Simulation summary

Formula  Space group  System  Functional  Remark  Result  lab value
zinc-blende AlP  No. 216  (110) in-plane biaxial strain of +1.6%  PET-OMAD-S (machine-learned potential)  without LO-TO splitting  maximum zone-center phonon frequency (no LO-TO splitting) 422 cm-1  unstrained AlP (F-43m): zone-centre TO phonon 54.6 meV (300 K)
α-Ti  -  (0001) in-plane biaxial strain of -1.5%  PBEsol  -  density of states N(E) averaged over approximately E$_{F}$ ± 0.2 eV 1.058 states/eV per atom; average electron speed at the Fermi level 2.747 10⁵ m/s; polarization-averaged intraband plasma energy 3.874 eV; unscreened plasma energy in the basal plane 3.763 eV; Drude plasma frequency for light polarized along c 4.087 eV; ρ$_{0λ}$ averaged over transport directions 11.66 10⁻¹⁶ Ω m²  unstrained Ti (P63/mmc): plasma energy 2.52 eV (Drude fit by eye to infrared optical constants)
fluorite-type BaCl$_{2}$  -  -  PBEsol  doubtful: the result may have an error that comes from the set-up or the analysis  electron effective mass m* 0.69 m₀  -
tetragonal Ti$_{2}$RuAl$_{5}$ intermetallic  No. 123  -  MACE-MPA-0 (machine-learned potential)  -  formation enthalpy -0.38 eV atom⁻¹  -
cubic BAs  F-43m  at 2.5 GPa  PBEsol  -  unit-cell parameter a 4.753 angstrom; crystal density 5.302 g/cc; avg. NN distance r$_{NN}$ 2.058 angstrom; minimum first-shell distance around As 2.058 angstrom; longest As bond length in the first coordination shell 2.058 angstrom; relative change in volume ΔV/V$_{0}$ -1.694 %  BAs (F-43m) at ambient pressure: density 5.22 g/cm³; BAs (zincblende, F-43m) at ambient pressure: a = 4.77 Å
fluorite-type CoSi$_{2}$  -  -  r2SCAN  -  frequency of the lowest Γ-point optical mode (negative values denote imaginary frequencies) 339.7 cm-1; e-ph coupling constant 0.386; 300 K electron mean free path 11.11 nm  -
rutile SnO2  P42/mnm  -  mBJ  -  electron effective mass m* 0.26 m₀  electron mass 0.3 m_e (density-of-states)
cubic Cs$_{2}$NaVCl$_{6}$ (cesium sodium vanadium chloride)  No. 225  -  r2SCAN+rVV10  -  density of states N(E) averaged over approximately E$_{F}$ ± 0.2 eV 0.767 states/eV per atom; DOS spin polarization near E$_{F}$ 100 %; highest spin magnetic moment among all atomic sites 1.920 Bohr magnetons  -